{"compound": "Re2AsO6", "space_group": "C2/c", "method": "r²SCAN", "net magnetic moment [μB/atom]": 0.0}
{"compound": "CsKSn2", "space_group": "C2/c", "method": "HSE", "calculated band gap [eV]": 1.4}
{"compound": "FeOsO4", "space_group": "I41md", "method": "r2SCAN+U", "largest atomic moment [μB]": 3.90, "magnetisation [T]": 0.00, "lead of parallel spins over the best other order [meV per magnetic atom]": -110}
{"compound": "NaGdTiGeO6", "space_group": "P2_1", "method": "r2SCAN+U", "density [g/cm³]": 6.12, "energy above competing phases [meV/atom]": 11}
{"compound": "Ga6Al2S9", "space_group": "P3m1", "method": "DD-RSH-CAM with spin-orbit coupling", "calculated excess of the least direct gap over the band gap by DD-RSH-CAM [eV]": 0.68}
{"compound": "Sr3AsF3", "space_group": "Pm-3m", "method": "r2SCAN+rVV10", "density [g/cm³]": 3.56, "energy above competing phases [meV/atom]": 457, "cohesive energy [eV/atom]": 4.43}
{"compound": "CrOF", "space_group": "Pmn21", "method": "r2SCAN+U", "formation energy [eV/atom]": -2.6}
{"compound": "BaAg2F8", "space_group": "I422", "method": "r²SCAN", "density [g/cm³]": 4.32, "energy above competing phases [meV/atom]": 18, "cohesive energy [eV/atom]": 3.39}
{"compound": "ZrFe4As2", "space_group": "P4_2/mnm", "method": "r²SCAN", "density [g/cm³]": 7.81, "energy above competing phases [meV/atom]": 71, "cohesive energy [eV/atom]": 4.65, "states at Fermi level [per eV per atom]": 0.57}
{"compound": "KVWBr6", "space_group": "P312", "method": "r2SCAN+rVV10", "calculated least direct gap [eV]": 2.12}
{"compound": "cubic perovskite CsCaBr3", "space_group": "Pm-3m", "method": "G0W0 with spin-orbit coupling", "calculated band gap [eV]": 7.2}
{"compound": "Li4Pt5O12", "space_group": "P-1", "method": "r²SCAN", "density [g/cm³]": 8.41, "energy above competing phases [meV/atom]": -7, "cohesive energy [eV/atom]": 4.41}
{"compound": "Gd3Au4Cd", "space_group": "Im-3m", "method": "r²SCAN", "net magnetic moment [μB/atom]": 0.9}
{"compound": "NaLi5B2N4", "space_group": "P-1", "method": "HSE", "volume [Å³/atom]": 10}
{"compound": "KMgAlF6", "space_group": "Imma", "method": "r²SCAN", "net magnetic moment [μB/atom]": 0.0}
{"compound": "MnV2Cl6", "space_group": "Pnn2", "method": "r2SCAN+U+rVV10", "volume [Å³/atom]": 22}
{"compound": "MgI2", "space_group": "Pbcn", "method": "HSE", "calculated band gap [eV]": 3.1}
{"compound": "Li3NbO4", "space_group": "I-42m", "method": "r²SCAN", "volume [Å³/atom]": 11, "observed": "Li3NbO4 (C2/m): volume = 9.39 Å³/atom (20 K, diffraction)"}
{"compound": "Ba4Sb2O", "space_group": "I4mm", "method": "DD-r2SCANH with spin-orbit coupling", "calculated band gap [eV]": 1.3}
{"compound": "TaTcTe4", "space_group": "Pc", "method": "r2SCAN with spin-orbit coupling", "spin splitting at the valence edge in r2SCAN [meV]": 117, "Rashba coefficient of the valence edge in r2SCAN [eV Å]": 0.37, "share of the valence edge's spins on one axis in r2SCAN [%]": 100, "overall share of the valence edge's spins on one axis in r2SCAN [%]": 100, "spin splitting at the conduction edge in r2SCAN [meV]": 2}
{"compound": "Mn2Pt8Si3", "space_group": "I4/mmm", "method": "r²SCAN", "net magnetic moment [μB/atom]": 0.0}
{"compound": "Rb3V2Br9", "space_group": "P63/mmc", "method": "r2SCAN+U+rVV10", "density [g/cm³]": 4.15, "energy above competing phases [meV/atom]": -34}
{"compound": "Na4Ti3O6", "space_group": "R-3m", "method": "r²SCAN", "calculated band gap [eV]": 0.0}
{"compound": "KFePdF6", "space_group": "Pnma", "method": "r2SCAN+U", "density [g/cm³]": 3.85, "energy above competing phases [meV/atom]": 22}
{"compound": "ZnGaBS4", "space_group": "I-4", "method": "r2SCANh", "calculated band gap [eV]": 3.8}
{"compound": "V2Co2GaSb", "space_group": "I-42d", "method": "r2SCAN+rVV10", "bulk modulus [GPa]": 177}
{"compound": "Li2CdSi", "space_group": "P6_3/mmc", "method": "r²SCAN", "density [g/cm³]": 3.60, "energy above competing phases [meV/atom]": -9, "cohesive energy [eV/atom]": 2.47, "states at Fermi level [per eV per atom]": 0.08}
{"compound": "Ta3V2N6", "space_group": "C2/m", "method": "the learned potential PET-OMATPES, at its own relaxed structure and not DFT's", "volume in a learned potential, at its own relaxed structure [Å³ per atom]": 10.42, "formation energy in a learned potential, at its own relaxed structures [eV per atom]": -1.227, "energy above rivals in a learned potential, at its own relaxed structures [meV per atom]": 68}
{"compound": "C2N4Se2", "space_group": "C2/m", "method": "r2SCAN+D4", "formation energy [eV/atom]": 0.5}
{"compound": "BaLa2CoS5", "space_group": "I4/mcm", "method": "r²SCAN", "formation energy [eV/atom]": -2.1}
{"compound": "AgCuO2", "space_group": "P2_1/c", "system": "no spin", "method": "r2SCAN+rVV10", "calculated band gap [eV]": 0.0}
{"compound": "Cs2HgPdF6", "space_group": "Fm-3m", "method": "r²SCAN", "volume [Å³/atom]": 18}